formula	space group	system	theory	remark	result	observed
LaYbO3	Pnma	neutral Yb vacancy, 40-atom cell, from the pure elements	PBEsol	doubtful	defect formation enthalpy ΔHf 9.7 eV	-
trigonal PdBaSbO6	No. 149	-	BLYP	-	N(E) within ~0.2 eV of EF 0.861 states/eV per atom	-
cubic Rh3Cr	No. 221	Cd_Rh defect, 1 in every 24 substituted	r2SCAN	doubtful	N(E) within ~0.4 eV of EF 1.003 states/eV per atom; spin polarisation of the electronic states near the Fermi level 22.73 %; net spin magnetic moment per cell 14.33 μ_B; largest local spin magnetic moment μ_spin 2.912 μ_B	-
tetragonal SnNi2Y2(100) slab	No. 127	7.3-Å-thick slab	r2SCAN	-	surface formation energy 1.4 J/m^2	-
Y6AlSb2	P-62m	neutral Y vacancy (11-fold site), 27-atom cell, from the pure elements	PBEsol	-	defect formation enthalpy ΔHf 1.8 eV	-
Cr3Si-type AlNb3	-	-	r2SCAN	-	a 5.183 Å	a = 5.187 Å (experimental column of Table I)
triclinic CaSr2Ba8	No. 2	V_Sr^{0} defect, 33-atom supercell, referenced to the pure elements	AM05	doubtful: it includes the strain energy of another functional's geometry	defect formation enthalpy ΔHf 2.5 eV	-
monoclinic GaCsSe2	No. 15	-	r2SCAN+SOC	-	calculated VBM–CBM gap 3.0 eV	-
monoclinic VTa3Hf2C6	No. 12	B_i^{0} defect, supercell of 36 atoms	HSE12	-	N(E) within ~0.4 eV of EF 0.202 states/eV per atom	-
LaPd4Sn2	P42/mnm	-	BEEF-vdW	doubtful: it includes the strain energy of another functional's geometry	formation energy per atom -0.6 eV per atom	-
rhombohedral Rh4SiP	No. 166	S_P defect, 1 in every 4 substituted	PBEsol	-	N(E) within ~0.4 eV of EF 0.504 states/eV per atom	-
monoclinic SnPdSe4	No. 12	N_Se defect (next to 2 Pd and 1 Sn), 1 in every 24 substituted	r2SCAN+D3(BJ)	-	net spin magnetic moment per cell 1 μ_B; largest local spin magnetic moment μ_spin 0.745 μ_B	-
triclinic VPO4F	No. 2	-	r2SCAN	-	a 5.105 Å; unit-cell parameter b 5.131 Å; unit-cell edge length c 7.236 Å	-
tetragonal ScY4La4(101) slab	No. 139	9.1-Å-thick slab	PBEsol	-	work function φ 3.0 eV	-
PdSe6Br2	P-1	Te substituting for Br, 1 in 6	HSE06+D3(BJ)	-	calculated max. energy gap near EF 0.648 eV; calculated energy of the lowest unoccupied state relative to the highest occupied state 0.491 eV; net spin magnetic moment per cell 1 μ_B; largest local spin magnetic moment μ_spin 0.326 μ_B	-
tetragonal Fe2NbTi3(110) slab	No. 123	8.3-Å-thick slab	LDA	-	work function φ 4.0 eV	-